Calculations on zinc-blende ZnS (F-43m) (-2.4% uniaxial strain along [111], other dimensions held) with GW (G0W0 from PBEsol) yield a calculated bandgap energy of 3.38 eV. In experiments on unstrained ZnS (zincblende, F-43m), the band gap is 3.85 eV (19 K, measured value quoted from literature). With r²SCAN, we obtain for ZrRuN (P4/nmm, #129) a magnetization M of 0.20 μ_B/atom. Calculations on L11 PtCu (R-3m, #166) (ε = +4.5% along [0001], all other strain components zero) with SevenNet-0 (machine-learned potential) yield a strain energy E_s of 23.17 meV atom⁻¹ and an axial stress under uniaxial loading (tensile positive) of 10.55 GPa. Calculations on ordered Sc0.5Al0.5N (P3m1, #156) with GGA-PBEsol yield a reciprocal of the direction-averaged inverse hole effective mass of 2.902 m_0. With GGA-PBEsol, we obtain for antifluorite dipotassium telluride (+1% biaxial strain parallel to (001)) an electron effective mass of 0.29 m_0. Calculations on AuCu3-type YIn3 (Pm-3m, #221) (+1% biaxial strain parallel to (001)) with PBE+SOC yield a calculated bandgap energy of 0.00 eV. As measured, unstrained YIn3 (L1_2, Pm-3m) has a band gap of 0 eV (a metal, no gap). With GGA-PBEsol, we obtain for cadmium tin diarsenide (I-42d, #122) (with the lattice vectors of CdGeAs2) an average nearest-neighbor distance of 2.535 Å and an avg. NN distance at the Sn site (4 neighbors) of 2.536 Å. Calculations on ordered Si0.5Sn0.5 (P-6m2, #187) ((0001) plane strained biaxially by -2.4%, remaining dimensions unchanged) with GFN1-xTB (tight binding) yield a strain energy E_s of 15.79 meV atom⁻¹ and a mean in-plane normal stress in the tension-positive convention of -4.091 GPa.